DFT results

## Tl4Nb2S11 [P-1, triclinic]
vdW-DF2 results
length of lattice vector a: 8.278 Å
b: 9.218 Å
lattice parameter c: 13.881 Å
α: 71.25 °
angle β between lattice vectors a and c: 89.12 °
γ: 86.01 °

## tetraindium tritelluride [Pnnm, orthorhombic]
revPBE results
length of lattice vector a: 13.238 Å
b: 16.583 Å
lattice parameter c: 4.539 Å
experiment: a = 12.756, b = 15.63, c = 4.441 Å (diffraction, on the paper's own axes)